{"formula": "La12CoAuIn4", "sg": "#189", "xc": "PET-OMat-S (machine-learned potential)", "bulk modulus [GPa]": 37}
{"formula": "Na2AuGaF6", "sg": "#12", "case": "fixed Ag2AuGaF6 cell", "xc": "PBEsol", "bulk modulus [GPa]": 30}
{"formula": "Pd3Al5", "sg": "#47", "xc": "PBEsol", "bulk modulus [GPa]": 145}
{"formula": "Ni3CuAl4", "sg": "#10", "xc": "MACE-MPA-0 (machine-learned potential)", "bulk modulus [GPa]": 147}
{"formula": "CuInSbSe4", "sg": "#74", "xc": "SevenNet-0 (machine-learned potential)", "bulk modulus [GPa]": 51}
{"formula": "Mo4Co4SiGe3", "sg": "#215", "xc": "PET-OMat-S (machine-learned potential)", "bulk modulus [GPa]": 174}
{"formula": "Ti2PtAl3", "sg": "#194", "xc": "MACE-MPA-0 (machine-learned potential)", "bulk modulus [GPa]": 123}
{"formula": "PtZn7Ag", "sg": "#42", "xc": "PBEsol", "bulk modulus [GPa]": 119}
{"formula": "Ni4Ag5Cu", "sg": "#123", "xc": "MACE-MPA-0 (machine-learned potential)", "bulk modulus [GPa]": 116}
{"formula": "CsClF6", "sg": "#148", "xc": "PET-MAD-S 1.6+D3(BJ) (machine-learned potential)", "bulk modulus [GPa]": 19}
{"formula": "MgY2HfO6", "sg": "#148", "xc": "r²SCAN", "bulk modulus [GPa]": 120}
{"formula": "Cr3C", "sg": "#62", "xc": "PBEsol", "bulk modulus [GPa]": 316}
{"formula": "MgHg6S7", "sg": "#160", "xc": "PET-OMAD-S (machine-learned potential)", "bulk modulus [GPa]": 58}
{"formula": "CsPbI3", "sg": "P4/mbm", "experiment": "CsPbI3 (Pnma): bulk modulus 14 GPa (powder, synchrotron XRD in a diamond anvil cell)", "xc": "PBEsol", "bulk modulus [GPa]": 17}
{"formula": "VMo3", "sg": "#225", "xc": "SG4", "bulk modulus [GPa]": 263}
{"formula": "AgAl2AsSe2", "sg": "#119", "xc": "PBEsol", "bulk modulus [GPa]": 65}
{"formula": "CaOsFeP2", "sg": "#119", "xc": "MACE-MPA-0 (machine-learned potential)", "bulk modulus [GPa]": 87}
{"formula": "Cs2O", "sg": "#166", "case": "fixed Rb2O cell", "xc": "PBEsol", "bulk modulus [GPa]": 14}
{"formula": "HfPtS2Se2", "sg": "#8", "xc": "rVV10", "bulk modulus [GPa]": 36}
{"formula": "BCl3", "sg": "#176", "case": "under an applied pressure of 8 GPa", "xc": "rev-vdW-DF2", "bulk modulus [GPa]": 50}
{"formula": "Mg2Sc2Mn", "sg": "#139", "xc": "PBEsol", "bulk modulus [GPa]": 59}
{"formula": "Ir7Cd", "sg": "Fm-3m", "xc": "HSE06", "bulk modulus [GPa]": 338}
{"formula": "Cd2ZnO2Cl2", "sg": "C2/m", "xc": "SevenNet-l3i5 (machine-learned potential)", "bulk modulus [GPa]": 55}
{"formula": "Sc3RuIr2In3", "sg": "P-62m", "xc": "PET-OMAD-S (machine-learned potential)", "bulk modulus [GPa]": 130}